First-principles data

Crystal & Symmetry & System & Method & Theoretical band gap [eV] & experiment \\
\hline
Na$_{2}$WO$_{4}$ & I$\bar{4}$2m, No. 121 & - & DFT (PBEsol) & 4.70 & - \\
ZrPtZnIn & Imm2, No. 44 & - & HSEsol & 0.00 & - \\
K2HfI6 & R-3 & - & DFT (r2SCAN) & 2.58 & - \\
SrCaZnAs$_{2}$ & Cmc2$_{1}$, No. 36 & +0.8% (100) biaxial strain & hybrid DFT (HSE06) & 1.39 & - \\
ordered Zn$_{0.5}$Cd$_{0.5}$Se & P3m1, No. 156 & periodic 3/3 multilayer & DD-RSH-CAM & 2.15 & Zn0.5Cd0.5Se (alloy, F-43m): band gap = 2.1 eV (experimental value quoted from Adachi's 2009 compilation) \\
Nb$_{2}$PtPd & P4/mmm, No. 123 & - & HSEsol+SOC & 0.00 & - \\
bromellite (BeO) & - & - & DD-RSH-CAM & 11.93 & band gap = 10.63 eV (wurtzite, 77 K, direct) \\
ScSiTe3 & P-31m & - & GW (G0W0 from r2SCAN) & 1.59 & - \\